DFT results

Ag2FCl in P4/mmm, tetragonal | LAK | m_e* 0.37 m_e
Mg2TiGeO6 in R3 | PBE | m_e* 1.36 m_e
SnSi5C6 in C2, monoclinic | GLLB-SC | m_e* 0.31 m_e
Zn2SSe in P3m1, +1.5% biaxial strain in the (0001) plane | PBEsol+D3 | m_e* 0.14 m_e
Sc2GaAl3N6 in Cm, monoclinic, +2% uniaxial strain along [001] | PBEsol | m_e* 0.29 m_e
tantala in Cmmm, orthorhombic | mBJ (remark: doubtful) | m_e* 0.54 m_e
cubic STO in Pm-3m, cubic, -4.5% biaxial strain in the (111) plane | GLLB-SC | m_e* 0.67 m_e; vs expt.: SrTiO3 (Pm-3m): electron mass 1.5 mₑ (a cyclotron mass, at a low temperature, by quantum oscillations, on electron-doped single crystals)
2H-zinc sulphide, +3% uniaxial strain along [1-100] | PBEsol | m_e* 0.17 m_e; vs expt.: unstrained ZnS (P63mc): electron mass 0.28 m_e (experimental value quoted from Madelung's 1992 compilation)